1. SnGeSi in P-3m1: PBEsol frequency of the lowest Γ-point optical mode (negative values denote imaginary frequencies) 39.54 1/cm
2. Zn2AgZr3 in P4mm: PBEsol+SOC (remark: doubtful: it includes the strain energy of another functional's geometry) ΔEf -0.17 eV atom⁻¹
3. ScLiZnAl in F-43m: PET-OMAD-S (machine-learned potential) (remark: without LO-TO splitting) highest-frequency Γ mode without LO–TO splitting 399 1/cm
4. Ga3ScZn2O8 in R-3m: G0W0+BSE refractive index at 589 nm including excitonic effects 1.978
5. Al2CuTi3 in P4/mmm: HSE06 stiffness matrix element C33 158.8 GPa, stiffness matrix element C44 92.96 GPa, VRH Poisson's ratio 0.312, polycrystalline P-wave velocity 6.457 km/s, S-wave velocity of the polycrystalline material 3.373 km/s, Debye temperature from elastic wave velocities 451.6 K
6. AlB3N4 in Pm, [001] axis strained uniaxially by -1.5%: LDA theoretical direct band gap 3.546 eV
7. Bi2SrO4 in C2/m, [001] axis strained uniaxially by +1%: r2SCAN+rVV10 energy relative to the unstrained structure 0.151 meV/atom, uniaxial stress (+ tensile, − compressive) 0.266 GPa
8. PNO in Cc, +3% biaxial strain in the (001) plane, other dimensions held: HSE06+BSE Eb^exc of the direct-exciton ground state 1.485 eV, energy of the first bright exciton 5.717 eV, refractive index at 589 nm including excitonic effects 1.854
9. Bi2Sr3S4Te2 in R-3m: r2SCAN+D3(BJ) ΔEf -1.56 eV atom⁻¹
10. Bi4Ga4CdSe in R3m: PBEsol mean atomic volume 31.0 Å^3/atom
11. YSi2 in P6/mmm: r2SCAN-L mean atomic volume 19.0 Å^3/atom [experiment: volume 17.53 Å³/atom (diffraction)]
12. ZrScSi2As2 in P4mm: r²SCAN unit cell dimension a 3.610 angstrom, lattice parameter c 8.410 angstrom, crystallographic density Dx 5.186 g/cc, mean nearest-neighbor separation 2.674 angstrom
13. H4PbNCl3 in R3, +2.25% [1-100]/[0001] shear strain: PBEsol theoretical direct band gap 2.902 eV
14. Al3Fe2Mn in P4/mmm: PBEsol+SOC electronic density of states near the Fermi level (within about 0.2 eV) 0.960 states/eV per atom, largest on-site spin moment 2.131 μB, magnitude of the largest atomic orbital magnetic moment 0.042 μB
15. tulameenite (CuPt2Fe): WC electronic density of states near the Fermi level (within about 0.2 eV) 0.617 states/eV per atom, mean Fermi velocity ⟨vF⟩ 5.215 10⁵ m/s, spin polarization near EF -35.66 %, largest on-site spin moment 3.026 μB
16. W3Nb in P4/mmm: PBEsol stiffness matrix element C13 185.0 GPa, stiffness matrix element C33 477.2 GPa, stiffness matrix element C44 116.5 GPa, directionally averaged bare plasma frequency 7.430 eV, basal-plane Drude plasma energy ħω_p 7.417 eV, ħω_p,c 7.455 eV